Simulation summary

Within DFT (r2SCAN), rhombohedral ordered CdS0.25Se0.75 [R3m] is found to have a calculated band gap of 1.06 eV.
Within PET-OMat-S (machine-learned potential), orthorhombic ordered SnS0.75Se0.25 [Pmmm] is found to have a volume of 25.7 Å³/atom.
Within GW (G₀W₀@r²SCAN), triclinic ordered Cs0.75K0.25HO [P1] is found to have a calculated band gap of 6.10 eV.
Within DFT-PBEsol, monoclinic ordered Cd0.5Hg0.25Zn0.25S [Cm] is found to have an electron effective mass of 0.09 m_e.
In4BiSb2Se [I-42m] was studied in DFT-PBEsol, where its elastic constant C33 equals 48.40 GPa, its elastic constant C44 equals 12.17 GPa, its highest zone-centre vibration of the computed cell equals 166.2 cm⁻¹, its energy of mixing from In4Sb3Se and In4Bi3Se in the I-42m structure equals -1.839 meV/atom, its Poisson's ratio (Hill average) equals 0.375 and its longitudinal speed of sound in a polycrystal equals 2.991 km/s.
In the lab, SnS2 (P-3m1) shows a smallest direct gap of 2.88 eV (optical measurement). 4H-SnS2 [P63mc] was studied in hybrid DFT (HSE06), where its calculated smallest direct gap equals 2.119 eV.
In the lab, Fe3Si (Fm-3m) shows a saturation moment per atom of 1.21 μB (D0_3 (AlFe3 type), 6.5 K). Within DFT-PBEsol, D03 Fe3Si is found to have a magnetic moment of 1.18 μB/atom.
Within DFT (r2SCAN), CsK3Pb4O6 [R3] is found to have a static dielectric constant of 9.5.
Within DFT-PBEsol, tetragonal CdPd5Se [P4/mmm] (at the lattice parameters of Pd5InSe) is found to have a resistivity from phonons at 300 K (in the basal plane) of 24.73 μΩ cm, a resistivity from phonons at 300 K (along c) of 17.75 μΩ cm, an electron-phonon coupling constant λ of 0.228 and an electrons' mean free path at 300 K of 15.03 nm.
Within rVV10+SOC, trigonal TlMgAsCl6 [P312] is found to have an elastic constant C13 of 17.71 GPa, an elastic constant C33 of 19.01 GPa, an elastic constant C44 of 10.59 GPa, a Poisson's ratio (Hill average) of 0.340, a longitudinal speed of sound in a polycrystal of 3.124 km/s and a transverse speed of sound in a polycrystal of 1.540 km/s.
tetragonal ordered CdTe0.5Se0.5 [P-4m2] was studied in DFT-PBEsol, where its longitudinal speed of sound in a polycrystal equals 3.382 km/s, its transverse speed of sound in a polycrystal equals 1.585 km/s and its elastic Debye temperature equals 168.7 K.
Within DFT (LDA), monoclinic Zn4CuPt [C2/m] is found to have a volume of 12.7 Å³/atom.
cubic FeTiTe [F-43m] was studied in vdW-DF3-opt1, where its volume equals 16.6 Å³/atom.
Within DFT (r2SCAN), orthorhombic ordered Rb0.6K0.4I [Immm] (remark: without LO-TO splitting) is found to have a highest zone-center phonon of 148 cm-1.
Within SevenNet-l3i5 (machine-learned potential), cubic InSr3O [Pm-3m] ((001) in-plane biaxial strain of +2%, no out-of-plane cell relaxation) is found to have a lowest optical phonon at the zone centre (negative if imaginary) of 66.85 cm⁻¹.
InGa2 [R-3m] was studied in DFT-PBEsol, where its formation energy equals 0.10 eV/atom.
Within hybrid DFT (HSE06), tetragonal Ag2KSbSe4 [I-42m] ((100) plane strained biaxially by -0.5%) is found to have a volume of 29.6 Å³/atom.
Within DFT (r2SCAN), trigonal ordered Mg0.375Cd0.125Zn0.5Te [P3m1] is found to have a formation energy of -0.73 eV/atom.
orthorhombic YTeF [Pnma] (at the lattice parameters of YSeF) was studied in HISS, where its calculated band gap equals 2.21 eV.
tetragonal Pd4Zr3As4 [I-42m] was studied in r²SCAN+SOC, where its formation energy equals -0.82 eV/atom.
tetragonal Al2Co3V [P4/mmm] was studied in DFT (r2SCAN), where its lowest optical phonon at the zone centre (negative if imaginary) equals 153.4 cm⁻¹.
Within PET-OMat-S (machine-learned potential), Sc3RuLi2 [P4/mmm] is found to have a highest zone-centre vibration of the computed cell of 330.4 cm⁻¹.
orthorhombic CdSr2Sb2 [Cmc2_1] was studied in DFT (r2SCAN) (remark: without LO-TO splitting), where its highest zone-center phonon equals 153 cm-1.
orthorhombic Zn6SeSTe4 [I222] was studied in RS-DDH, where its calculated band gap equals 0.99 eV.